Calculated properties

With r²SCAN+U, we obtain for CaFe2O4 (calcium ferrite) in No. 11 a formation energy from the elements of -2.1 eV atom⁻¹. When CaFe2O4 (Pnma) is measured, the formation enthalpy is -1480 kJ/mol (298 K, thermochemical tables).

With r²SCAN, we obtain for Li4Mo5O10 in No. 2 a formation energy from the elements of -2.1 eV atom⁻¹.

Calculations on Sr2CuO4 in I4/mmm with r²SCAN+rVV10 yield a formation energy from the elements of -2.1 eV atom⁻¹.

Calculations on CoFeF6 in No. 14 with r²SCAN+U yield a formation energy from the elements of -2.4 eV atom⁻¹.

With r²SCAN, we obtain for V4CoOsBe2 in Pm a formation energy from the elements of -0.2 eV atom⁻¹.

Calculations on LiMgPdSn-type ZrVCrAl with r²SCAN+rVV10 yield a formation energy from the elements of -0.3 eV atom⁻¹.

Calculations on Pa (protactinium) in No. 225 with r²SCAN yield a formation energy from the elements of 0.0 eV atom⁻¹.

Calculations on KAs in P212121 with r²SCAN+rVV10 yield a formation energy from the elements of -0.6 eV atom⁻¹. Experiment gives KAs (P212121) a formation enthalpy of -102.9 kJ/mol (298 K).

With GGA-PBE, we obtain for Cu2B2S3 in No. 12 a formation energy from the elements of -0.2 eV atom⁻¹.

Calculations on SrZnSb2 in No. 62 with r²SCAN+rVV10 yield a formation energy from the elements of -0.7 eV atom⁻¹.

Calculations on NaCuO2 (sodium cuprate(III)) in No. 12 with r²SCANh yield a formation energy from the elements of -1.1 eV atom⁻¹.

Calculations on Na2Cd2O3 in No. 5 with r²SCAN yield a formation energy from the elements of -1.3 eV atom⁻¹.

With r²SCAN, we obtain for CaBe2O3 in No. 36 a formation energy from the elements of -3.0 eV atom⁻¹.

Calculations on RbInMo2O8 (rubidium indium molybdate) in No. 164 with r²SCAN yield a formation energy from the elements of -2.1 eV atom⁻¹.

Calculations on Y3Pd2Si3 in Cmcm with r²SCAN yield a formation energy from the elements of -1.0 eV atom⁻¹.

With r²SCANh, we obtain for CsCaSb in P4/nmm a formation energy from the elements of -1.1 eV atom⁻¹.

Calculations on Na5ReO6 in C2/m with r²SCAN yield a formation energy from the elements of -1.9 eV atom⁻¹.

Calculations on Ta5GeB2 in I4/mcm with GGA-PBE yield a formation energy from the elements of -0.6 eV atom⁻¹.

With GGA-PBE, we obtain for RbBe2Cl5 in No. 157 a formation energy from the elements of -1.6 eV atom⁻¹.

Calculations on Eu2AlSiO6 in C2 with r²SCAN yield a formation energy from the elements of -3.3 eV atom⁻¹.

Calculations on Cs5H23 in No. 143 with r²SCAN yield a formation energy from the elements of -0.1 eV atom⁻¹.

Calculations on LiMg2AlS4 in No. 31 with GGA-PBE yield a formation energy from the elements of -1.4 eV atom⁻¹.

With r²SCAN+D4, we obtain for Cl4O3 in P-1 a formation energy from the elements of 0.0 eV atom⁻¹.

Calculations on SrLaRu4As4 in Cmmm with r²SCAN yield a formation energy from the elements of -0.8 eV atom⁻¹.

Calculations on Tl3SrInTe3 in Fmm2 with r²SCAN+rVV10 yield a formation energy from the elements of -0.7 eV atom⁻¹.

With r²SCAN, we obtain for KRuF5 in No. 12 a formation energy from the elements of -2.4 eV atom⁻¹.

With r²SCAN+U, we obtain for CrV(BO3)2 in No. 148 a formation energy from the elements of -2.6 eV atom⁻¹.

Calculations on Mg2Ni3P in No. 166 with r²SCAN yield a formation energy from the elements of -0.5 eV atom⁻¹.

Calculations on Co2O(AsO4) in No. 15 with r²SCAN+U yield a formation energy from the elements of -1.3 eV atom⁻¹.

Calculations on GdMoO4Cl in No. 12 with r²SCAN yield a formation energy from the elements of -2.7 eV atom⁻¹.

With GGA-PBE, we obtain for Zr2Ga in No. 140 a formation energy from the elements of -0.5 eV atom⁻¹. In the lab, it shows a formation enthalpy of -160 kJ/mol (give or take 0.022, by direct synthesis calorimetry).

With r²SCAN, we obtain for LiRuO3 in No. 155 a formation energy from the elements of -1.4 eV atom⁻¹.